Band gap: theory against experiment

BaHgGeSe4 (Ama2). Calculations give 1.27 eV with DFT-PBEsol, 1.82 eV with LAK, 2.12 eV with hybrid DFT (HSE06), 1.55 eV with r²SCAN+rVV10, 2.22 eV with HSE06@PBE, 1.64 eV with DFT (r2SCAN), 1.24 eV with DFT (LDA) and 1.35 eV with DFT-PBE. Experiment gives 2.49 eV (powder).

Mo3S3I (R-3). Calculations give 0.00 eV with hybrid DFT (HSE06), 0.00 eV with DFT (r2SCAN) and 0.00 eV with r²SCAN+rVV10. Measurements give 0 eV (a metal, no gap).

2H-CdI2 (P-3m1). Calculations give 3.63 eV with G0W0 with spin-orbit coupling, 3.28 eV with hybrid DFT (HSE06), 2.19 eV with optB88-vdW, 1.76 eV with LDA+SOC, 2.28 eV with DFT-PBE, 3.71 eV with DD-r²SCANH with spin-orbit coupling, 2.77 eV with DFT (r2SCAN) and 2.11 eV with DFT (LDA). Experiment gives 3.48 eV (an indirect gap, at 77 K, by optical absorption, on a single crystal).

CoNb3S6 (P6322). Calculations give 0.00 eV with RPBE, 0.00 eV with hybrid DFT (HSE06), 0.00 eV with DFT-PBEsol, 0.00 eV with DFT (r2SCAN), 0.00 eV with LAK, 0.00 eV with TPSS, 0.00 eV with DFT-PBE and 0.00 eV with DFT (LDA). In the lab it is 0 eV (metallic, no gap).

CuScO2 (R-3m). Calculations give 2.81 eV with hybrid DFT (HSE06). Measurements give 3.88 eV (optical gap, 3-layer polytype, powder, UV-vis absorption spectra).

CaCu5-type EuCu5. Calculations give 0.00 eV with DFT (r2SCAN). In the lab it is 0 eV (metallic, no gap).

CdCl2 (R-3m). Calculations give 5.26 eV with GW (G₀W₀@PBEsol), 5.86 eV with PBE0, 4.17 eV with r²SCAN+D3(BJ)-ATM, 3.43 eV with DFT-PBE, 5.94 eV with G₀W₀@r²SCAN, on the r²SCAN+rVV10 structure, 4.90 eV with hybrid DFT (HSE06), 3.12 eV with DFT (LDA) and 4.32 eV with LAK. Measurements give 6.4 eV (single crystal, near-normal-incidence reflectance).

C15 CaRh2. Calculations give 0.00 eV with r²SCAN+rVV10, 0.00 eV with hybrid DFT (HSE06), 0.00 eV with DFT (LDA), 0.00 eV with WC, 0.00 eV with OFR2, 0.00 eV with DFT (r2SCAN), 0.00 eV with DFT-PBEsol and 0.00 eV with DFT-PBE. In the lab it is 0 eV (a metal, no gap).